Simulation summary

HSE06 hybrid DFT predicts that La4BiS7 in P-4m2 has a calculated band gap Eg of 0.00 eV. HSE06 hybrid DFT predicts that Ti3Si4C7 in R3m (biaxial ε∥ = +0.8%, (0001) plane) has a calculated band gap Eg of 1.55 eV. MS-PBEl predicts that LaCuAl in P-6m2 has a calculated band gap Eg of 0.00 eV. r2SCAN meta-GGA gives TaIrGe in P-43m a calculated band gap Eg of 0.00 eV. When TaIrGe (cubic half-Heusler (LiAlSi-type), F-43m) is measured, the band gap is 1.64 eV (ceramic, 300 K, UV-vis diffuse reflectance). r2SCAN meta-GGA predicts that MgHfTiAg in P4mm has a calculated band gap Eg of 0.00 eV. HSE12 gives ordered Zr0.75Ti0.25S2 in P-43m a calculated band gap Eg of 1.82 eV. r²SCAN-L gives LaGaSbBi in C2221 a calculated band gap Eg of 0.00 eV. PBEsol+DMFT gives Mo3MnAl2C2 in P3m1 a calculated band gap Eg of 0.00 eV. SCAN predicts that Hf3TiO8 in P-4m2 has a calculated band gap Eg of 2.69 eV. SOGGA predicts that InAu2Bi in P-1 has a calculated band gap Eg of 0.00 eV. TASK gives 3R-LaCuO2 (biaxial ε∥ = +3%, (11-20) plane) a calculated band gap Eg of 3.35 eV. PBEsol+DMFT predicts that MnCo2Tl3 in P4/mmm has a calculated band gap Eg of 0.00 eV. optB88-vdW predicts that S (elemental sulfur) in Pnnm (under 1.5 GPa pressure) has a calculated band gap Eg of 1.85 eV. Experiment gives S (Fddd) at ambient pressure a band gap of 2.65 eV (direct). HSE12 predicts that GePbC in I41md has a calculated band gap Eg of 0.00 eV. evGW0@PBEsol predicts that Pb3MgS4 in Cmmm has a calculated band gap Eg of 0.76 eV. HSE06+D3(BJ) predicts that SnAu2F8 in P-1 has a calculated band gap Eg of 2.99 eV.